First-principles data

Experiment gives AgReO4 (I41/a) a volume of 14.18 Å³/atom (297 K, diffraction). When scheelite-type AgReO₄ is calculated with r2SCAN+rVV10, the atomic volume is 13.5 Å3/atom.

When Sc₅Pt₂Au₃PbSn₂Bi₂ [Imm2, No. 44] (temperature: 300, bands: hse06, carriers: holes, doping: 19) is calculated with phonons at Γ and the response to a field (r2SCAN), the relative permittivity εr (static, AMSET input) is 24.9 and the ħω_po is 21 meV.